- tetragonal In₄PAsSb₂ [P-42m]: r2SCAN (remark: without LO-TO splitting) highest Γ-point phonon frequency 279 1/cm
- CaCl2-type PtO₂, uniaxially strained by -1.5% along [001]: PBEsol (remark: without LO-TO splitting) highest Γ-point phonon frequency 706 1/cm [measured: unstrained PtO2 (α, P-3m1): highest zone-centre phonon = 560 cm⁻¹ (Eg, highest of Raman-active modes only, Raman scattering)]
- orthorhombic Nb₅Fe [Cmmm], with the lattice vectors of V₅Fe: MACE-MPA-0 (machine-learned potential) (remark: without LO-TO splitting) highest Γ-point phonon frequency 383 1/cm
- Ti4Ga3Hg [I4/mmm]: MACE-MPA-0 (machine-learned potential) (remark: without LO-TO splitting) highest Γ-point phonon frequency 283 1/cm
- rhombohedral Cd₅SSe₂Te₂ [R3m]: r2SCAN (remark: without LO-TO splitting) highest Γ-point phonon frequency 272 1/cm
- tetragonal Hg₃SeTe₂ [I-4m2], uniaxially strained by -0.75% along [100]: PET-OMAD-S (machine-learned potential) (remark: without LO-TO splitting) highest Γ-point phonon frequency 148 1/cm
- monoclinic Au₂HgSiS₃Se [Cm]: HSE06 (remark: without LO-TO splitting) highest Γ-point phonon frequency 520 1/cm
- trigonal ZrCo₂P₂ [P-3m1], P = 4.5 GPa: MACE-MPA-0 (machine-learned potential) (remark: without LO-TO splitting) highest Γ-point phonon frequency 396 1/cm
- tetragonal Ag₅Cu₃ [P4/mmm], uniaxially strained by -1.5% along [110]: PBEsol (remark: without LO-TO splitting) highest Γ-point phonon frequency 233 1/cm
- monoclinic Sr₂CaPbS₄ [P2/m]: PET-OMAD-S (machine-learned potential) (remark: without LO-TO splitting) highest Γ-point phonon frequency 249 1/cm
- tetragonal SrTiGe [P4/nmm]: PBEsol (remark: without LO-TO splitting) highest Γ-point phonon frequency 279 1/cm
- trigonal CdPbTeO₆ [P312], with the lattice vectors of CdSnTeO₆: HSE06 (remark: without LO-TO splitting) highest Γ-point phonon frequency 721 1/cm
- cubic Pt₃Cd [Pm-3m]: HSE06 (remark: without LO-TO splitting) highest Γ-point phonon frequency 191 1/cm
- rhombohedral Au₄SiP [R-3m]: HSE06 (remark: without LO-TO splitting) highest Γ-point phonon frequency 280 1/cm
- triclinic Ba₃SrN₄I₂ [P1]: r2SCAN (remark: without LO-TO splitting) highest Γ-point phonon frequency 1271 1/cm
- tetragonal WPd₂In [P4/mmm]: PET-MAD-S 1.6 (machine-learned potential) (remark: without LO-TO splitting) highest Γ-point phonon frequency 182 1/cm
- orthorhombic Ti₃Co [Immm], +3% [100]/[001] shear strain: r2SCAN (remark: without LO-TO splitting) highest Γ-point phonon frequency 310 1/cm
- orthorhombic InGa₃P₃As [Amm2], uniaxially strained by +0.5% along [001]: PBEsol (remark: without LO-TO splitting) highest Γ-point phonon frequency 355 1/cm
- WAlO4 [Cmmm], -1.5% uniaxial strain along [001]: PET-OMat-S (machine-learned potential) (remark: doubtful: it relaxed to a cell whose proportions differ from the given one's by over 8%; without LO-TO splitting) highest Γ-point phonon frequency 828 1/cm
- hexagonal BaSi₂ [P6/mmm]: MACE-MPA-0 (machine-learned potential) (remark: without LO-TO splitting) highest Γ-point phonon frequency 304 1/cm [measured: BaSi2 (orthorhombic, Pnma): highest zone-centre phonon = 486 cm⁻¹ (film, Raman microscopy)]
- tetragonal CaTi₂Ir₂ [I4/mmm]: PBEsol (remark: without LO-TO splitting) highest Γ-point phonon frequency 302 1/cm
- W3MoS5Se3 [P3m1], +1.6% uniaxial strain along [11-20]: HSE06+D3(BJ) (remark: without LO-TO splitting) highest Γ-point phonon frequency 494 1/cm
- cubic MgIrRhAl [F-43m]: MACE-MPA-0 (machine-learned potential) (remark: without LO-TO splitting) highest Γ-point phonon frequency 329 1/cm
- LaHgBiO [P4/nmm]: r2SCAN (remark: without LO-TO splitting) highest Γ-point phonon frequency 332 1/cm
- Sc4PSe3 [Pm-3m], +2% biaxial strain in the (111) plane, other dimensions held: PET-OMAD-S (machine-learned potential) (remark: without LO-TO splitting) highest Γ-point phonon frequency 274 1/cm
- tetragonal Bi₂O₂Se [I4/mmm], +2% equibiaxial strain in (100): HISS (remark: without LO-TO splitting) highest Γ-point phonon frequency 442 1/cm
- double perovskite Ba2CdWO6 [Fm-3m]: HSEsol (remark: without LO-TO splitting) highest Γ-point phonon frequency 882 1/cm [measured: highest zone-centre phonon = 845 cm⁻¹ (powder, Raman)]
- monoclinic Ca₄PBr₅ [C2/m]: HSE06 (remark: without LO-TO splitting) highest Γ-point phonon frequency 281 1/cm
- orthorhombic Ca₂SnSe₂S [Imm2]: PBEsol (remark: without LO-TO splitting) highest Γ-point phonon frequency 214 1/cm
- high-pressure clinoenstatite (MgSiO₃), -2.25% (001) biaxial strain, out-of-plane dimension fixed: r2SCAN (remark: without LO-TO splitting) highest Γ-point phonon frequency 1104 1/cm [measured: unstrained MgSiO3 (R-3): highest zone-centre phonon = 802 cm⁻¹ (powder, 293 K, Raman spectroscopy)]
- tetragonal AuAg₂Sn [I-4m2]: PBEsol (remark: without LO-TO splitting) highest Γ-point phonon frequency 144 1/cm
- rhombohedral Ti₂Pt₂GeSn [R3m]: PBEsol (remark: without LO-TO splitting) highest Γ-point phonon frequency 290 1/cm